DFT results

At the EAM (force field) level, AlCo3 (Fm-3m) shows a volume of 10.8 Å^3/atom.

According to r2SCAN, AlNi5 (Cmmm) (-4.5% uniaxial strain along [001]) has a largest Ni–ligand distance in the first coordination shell of 2.550 Å and a mean transverse strain ε_trans of 1.864 %.

In the lab, unstrained ScVO4 (I41/amd) shows an optical gap of 3.49 eV (77 K, lowest band of the luminescence excitation spectrum). According to DD-RSH-CAM, scheelite-type scandium vanadate (I41/a) (+2% biaxial strain in the (110) plane) has a theoretical band gap of 4.89 eV.

At the vdW-DF2 level, Ga4ZnP4S (R3m) shows a volume of 22.2 Å^3/atom.

According to LDA, ZrHfCB (P4/mmm) has a volume of 12.9 Å^3/atom.

According to rVV10, Nb2TiPtS8 (P3m1) (-1.2% biaxial strain in the (0001) plane) (remark: without LO-TO splitting) has a highest-frequency Γ mode without LO–TO splitting of 382 cm⁻¹.

According to PET-MAD-S 1.6 (machine-learned potential), Zn3MgSe2STe (Cm) has an E_f of -0.94 eV atom⁻¹.

At the PBEsol level, HgAcO6I (P312) (+2% biaxial strain in the (10-10) plane) shows an E_strained − E_unstrained of 4.275 meV/atom and an avg. in-plane stress (+ = tension) of 2.199 GPa.

At the r2SCAN level, cesium azide (R-3m) shows a wavenumber of the lowest-lying optical phonon at the Brillouin zone centre (negative if imaginary) of 101.0 cm⁻¹.

According to LDA, Ag4MgCaSe8 (I-4) (remark: doubtful: the cell and its end members may not have kept one structure) has an excess enthalpy over a mechanical mixture of I41/a CaAg2Se4 and I41/a MgAg2Se4 of 0.645 meV/atom.

As measured, Mg2SiO4 (Pnma) at ambient pressure has a volume of 10.37 Å³/atom (295 K, diffraction). At the PBEsol level, magnesium orthosilicate (Cmc21) (at 15 GPa) shows a volume of 8.1 Å^3/atom.

At the rVV10 level, AlCrO2Cl2 (Pmm2) shows a magnetic moment per atom of 0.50 Bohr magnetons per atom.

According to HSE06, SrAg6F8 (R-3) (+1.5% uniaxial strain along [1-100]) has a theoretical band gap of 2.29 eV.

Experiment gives CuAl0.5Ga0.5O2 (alloy, R-3m) a band gap of 2.84 eV (optical absorption). At the MN15 level, GaAlCu2O4 (P-3m1) (1 + 1 superlattice) shows a theoretical band gap of 5.30 eV.

According to HSE06, ZnNiAgLa (R3m) has a Debye temperature Θ_D from the average sound velocity of 216.4 K.

According to mBEEF, Ca2GaSbO6 (I4/m) has a volume of 11.7 Å^3/atom.